Calculated properties

Within DFT (r2SCAN), monoclinic MgRuO4 (space group P21/c, monoclinic) is found to have a ΔE_f of -1.58 eV atom⁻¹.
rhombohedral Rh4Sn3As (space group R3, rhombohedral) was studied in DFT (r2SCAN), where its ΔE_f equals -0.39 eV atom⁻¹.
rhombohedral Y4N3 (space group R-3m, rhombohedral) was studied in vdW-DF3-opt2, where its ΔE_f equals -1.67 eV atom⁻¹.
Within DFT (r2SCAN), orthorhombic CeSc2S4 (space group Cmcm, orthorhombic) is found to have a ΔE_f of -2.30 eV atom⁻¹.
Within DFT (r2SCAN), orthorhombic K2PdAs2 (space group Cmcm, orthorhombic) is found to have a ΔE_f of -0.63 eV atom⁻¹.
As measured, HfPd (Cmcm) has a formation enthalpy of -134.8 kJ/mol (high-temperature mixing calorimetry at 1400 K). HfPd (space group Cmcm) was studied in DFT (r2SCAN), where its ΔE_f equals -0.70 eV atom⁻¹.
cubic Ni4Zn3Si (space group Im-3m, cubic) was studied in DFT (r2SCAN), where its ΔE_f equals -0.31 eV atom⁻¹.
Within DFT (r2SCAN), tetragonal TaNi3 is found to have a ΔE_f of -0.34 eV atom⁻¹.